Simulation summary

Fe₂ZrSi₂ in #139, -2.4% biaxial strain in the (001) plane by GGA-PBEsol -> calculated band gap 0.00 eV
La₂MoAl₈ in #123 by r²SCAN+rVV10 -> calculated band gap 0.00 eV
Ge₃Si₅ in #8, +1% uniaxial strain along [100] by GFN1-xTB (tight binding) -> calculated band gap 0.23 eV
gallium selenide, two-dimensional (2D) nanosheet, +1% biaxial strain in its plane by r²SCAN -> calculated band gap 2.21 eV
wurtzite mercury sulfide in #186, on the lattice of CdS by PBEsol+U -> calculated band gap 0.00 eV [experiment: unstrained HgS (α (trigonal)): band gap 2.0 eV]
LaBiFe2O6 in R3 by TPSS -> calculated band gap 0.50 eV [experiment: LaBiFe2O6 (orthorhombic perovskite, Pnma): band gap 2.17 eV (ceramic, UV-Vis-NIR diffuse reflectance)]
CoZnO₃ in #148, +1% uniaxial strain along [0001] by r²SCAN -> calculated band gap 0.00 eV
Cd₂SSe in #156 by HSE06 -> calculated band gap 1.74 eV
In₂GaP₃ in #156, +1.5% biaxial strain in the (0001) plane by HSE06@PBE -> calculated band gap 1.15 eV
SrPbTi₂O₆ in #123 by RPBE -> calculated band gap 1.87 eV [experiment: Pb0.5Sr0.5TiO3 (alloy): optical gap 3.55 eV (film)]
Zr₂GeSiO₈ in #160, at 1.5 GPa by HSE06@PBE -> calculated band gap 6.29 eV
Ta₃Hf₂MnSb₂ in #6 by GGA-PBEsol -> calculated band gap 0.00 eV